Calculated properties

## ReMo3Se8 (Imm2)
rev-vdW-DF2 results
average volume per atom: 21.0 A^3/atom

## Nb3Mo2CN4 (Amm2)
DFT-PBE results
mean density of states in a window of roughly ±0.2 eV centred on E$_{F}$: 0.214 states/eV per atom

## orthorhombic TiSO$_{5}$ (Pnma), -1% uniaxial strain along [010]
DFT-PBEsol results
average volume per atom: 13.7 A^3/atom
experiment: unstrained TiSO5 (Pnma): volume 12.95 Å³/atom (298 K, diffraction)

## orthorhombic Ti$_{2}$SiGe (Pmmm), +1.2% biaxial strain in the (100) plane
DFT (LDA) results
mean density of states in a window of roughly ±0.2 eV centred on E$_{F}$: 0.586 states/eV per atom
elastic strain energy: 2.865 meV per atom
mean in-plane normal stress in the tension-positive convention: 2.489 GPa

## rhombohedral MgZnO$_{2}$ (magnesium zinc oxide) (R$\bar{3}$m), +1.2% uniaxial strain along [0001]
DFT (LDA) results
computed E$_{g}$: 2.29 eV
experiment: Mg0.5Zn0.5O (alloy): band gap 4.5 eV (film)

## FeB (Pnma), -1.5% biaxial strain in the (001) plane, other dimensions held
DFT-PBEsol results
nearest-neighbor distance averaged over all atoms: 1.933 Å
minimum first-shell distance around B: 1.777 Å
largest B–ligand distance in the first coordination shell: 1.777 Å

## hexagonal Nd$_{2}$Fe$_{12}$P$_{7}$ (neodymium iron phosphide) (P$\bar{6}$)
DFT-PBE results
lattice parameter along the a axis: 9.029 Å
c-axis length: 3.686 Å
experiment: a = 9.28, c = 3.705 Å (diffraction)

## rhombohedral Be$_{2}$RbBO$_{3}$F$_{2}$ (R32)
mBJ results
harmonic average of the effective mass of holes over crystal directions: 3.709 m_0

## L12 Pd$_{3}$Ti (Pm$\bar{3}$m)
DFT-r2SCAN results
remark: doubtful
mean density of states in a window of roughly ±0.2 eV centred on E$_{F}$: 0.305 states/eV per atom

## hexagonal LaRu$_{3}$Si$_{2}$ (lanthanum ruthenium silicide) (P6/mmm), -1.5% uniaxial strain along [0001]
DFT-PBE results
average volume per atom: 16.9 A^3/atom
experiment: unstrained LaRu3Si2 (P63/m): volume 16.55 Å³/atom (diffraction)

## tetragonal intermetallic TaNbAl$_{6}$ (P4/mmm), +1% biaxial strain in the (001) plane, other dimensions held
DFT-PBEsol results
nearest-neighbor distance averaged over all atoms: 2.733 Å
minimum first-shell distance around Al: 2.733 Å
largest Al–ligand distance in the first coordination shell: 2.884 Å

## orthorhombic Ga$_{2}$InP$_{2}$Sb (Imm2)
PET-OMat-S (machine-learned potential) results
Debye temperature (elastic): 285.1 K

## monoclinic Hg$_{2}$Cd$_{2}$SeTe$_{3}$ (Cm), +3.38% shear strain between [100] and [010]
DFT-HSE06 results
computed E$_{g}$: 0.23 eV

## WPI, isolated sheet, on the lattice of WPBr
PET-OMat-S (machine-learned potential) results
remark: without LO-TO splitting
highest Γ-point phonon frequency: 324 cm^-1

## tetragonal HfTiS$_{4}$ (hafnium titanium sulfide) (P$\bar{4}$m2)
DFT-PBE results
formation energy per atom: -1.12 eV/atom

## monoclinic InSc$_{5}$N$_{6}$ (indium scandium nitride) (Cm)
DFT-PBE results
m$_{e}$*: 0.55 m_0

## cubic V$_{4}$C (vanadium carbide) (Pm$\bar{3}$m)
PET-MAD-S 1.6 (machine-learned potential) results
average volume per atom: 12.4 A^3/atom

## monoclinic YSc$_{2}$InN$_{4}$ (yttrium scandium indium nitride) (P2/m)
DFT-r2SCAN results
m$_{e}$*: 0.33 m_0

## Ba3SrCo4O12 (Pm), spins alternating (001) planes
AM05+U results
computed E$_{g}$: 0.00 eV

## Mn2MoO7Ti (Cm, No. 8)
PBEsol+U results
magnetization M: 0.91 μB per atom

## orthorhombic SnSi$_{3}$CGe$_{3}$ (Amm2), -1% uniaxial strain along [010]
DFT-PBEsol results
computed E$_{g}$: 0.00 eV

## monoclinic Cs$_{2}$HfS$_{3}$ (cesium hafnium sulfide) (P2$_{1}$/m)
DFT-PBEsol results
average volume per atom: 28.5 A^3/atom

## tetragonal Sr$_{2}$TiCrO$_{6}$ (strontium titanium chromium oxide) (P4/mmm), -2.25% biaxial strain in the (001) plane, other dimensions held
PET-OMat-S (machine-learned potential) results
elastic strain energy: 15.01 meV per atom
mean in-plane normal stress in the tension-positive convention: -9.665 GPa

## rocksalt beryllium oxide
DFT-PBE results
formation energy per atom: -2.26 eV/atom
experiment: BeO (bromellite, P63mc): formation enthalpy -609.4 kJ/mol, or -3.158 eV/atom (298.15 K)

## GaSe (gallium selenide), isolated sheet
rev-vdW-DF2 results
ionization potential (IP): 5.88 eV

## tetragonal HfMoS$_{5}$ (hafnium molybdenum sulfide) (I4mm)
PET-MAD-S 1.6 (machine-learned potential) results
lowest q = 0 optical phonon frequency ν$_{opt}$ (minus sign if imaginary): -63.39 cm^-1

## trigonal AlGaPSb (P3m1)
DFT-PBEsol results
lowest q = 0 optical phonon frequency ν$_{opt}$ (minus sign if imaginary): 48.17 cm^-1

## BaPbSn2O6 (P4/mmm)
DFT-PBEsol results
lowest q = 0 optical phonon frequency ν$_{opt}$ (minus sign if imaginary): -83.18 cm^-1

## cubic IrNiSi (iridium nickel silicide) (F$\bar{4}$3m)
DFT-PBE results
average volume per atom: 14.2 A^3/atom

## orthorhombic AlIn$_{2}$AsSb$_{2}$ (Imm2)
revTPSS results
computed lowest direct bandgap: 0.188 eV

## β-Mg3As2 (P-3m1), +1% biaxial strain in the (10-10) plane
PBE+D3(BJ) results
average volume per atom: 21.3 A^3/atom
experiment: unstrained Mg3As2 (Pn-3m): volume 22.70 Å³/atom (diffraction)

## rhombohedral In$_{2}$SeS (R3m)
optB88-vdW results
average volume per atom: 28.8 A^3/atom